First-principles data

Calculations on W<sub>4</sub>Mo<sub>3</sub> (Fmmm) ((001)-plane biaxial strain: +1%) with vdW-DF-cx yield a theoretical band gap of 0.0 eV.
With HSE06@PBE, we obtain for ZnGeO<sub>2</sub> (Cmc2<sub>1</sub>) a theoretical band gap of 2.5 eV.
With PBE, we obtain for ordered Mg<sub>0.5</sub>Zn<sub>0.5</sub>O (P3m1) (P3m1 configuration, 50% heteroatomic pairs) a theoretical band gap of 1.8 eV. In the lab, Mg0.5Zn0.5O (alloy, P63mc) shows a band gap of 4.5 eV (film).
With HSE06, we obtain for AlBNSb (P-6m2) (remark: doubtful: the step to a band edge, which was taken from another method's bands, may not hold here) a theoretical band gap of 0.3 eV.
With PW91, we obtain for RbLaZr2O6 (Amm2) (+2.4% biaxial strain in the (001) plane) a theoretical band gap of 3.1 eV.
Calculations on CuPt-ordered In<sub>0.5</sub>Ga<sub>0.5</sub>P (+1.5% [0001] uniaxial strain, lateral dimensions fixed) with GLLB-SC yield a theoretical band gap of 1.4 eV. Experimentally, unstrained In0.5Ga0.5P (CuPt-ordered, R3m) has a band gap of 1.85 eV (298 K, ordered alloy, smallest gap observed).
With GW (G0W0@PBE), we obtain for Ca2NH (P-3m1) a theoretical band gap of 2.6 eV.
With HSEsol, we obtain for ZnGeN2 (R3m) a theoretical band gap of 0.2 eV. When ZnGeN2 (Pna21) is measured, the band gap is 3.4 eV (photoluminescence).
Calculations on HfSiC2 (Cm) with HSE06 yield a theoretical band gap of 1.4 eV.
Calculations on a nanosheet of ordered SnS<sub>0.75</sub>Se<sub>0.25</sub> (strained +2.25% along both in-plane axes) with HSE06@PBE yield a theoretical band gap of 1.6 eV.
Calculations on YInSi<sub>2</sub>O<sub>7</sub> (C2) (-3% uniaxial deformation along [001]) with HSE06@PBE yield a theoretical band gap of 5.2 eV.
With PBEsol, we obtain for ThMn2 (P63/mmc) (spins alternating (11-20) planes) a theoretical band gap of 0.0 eV.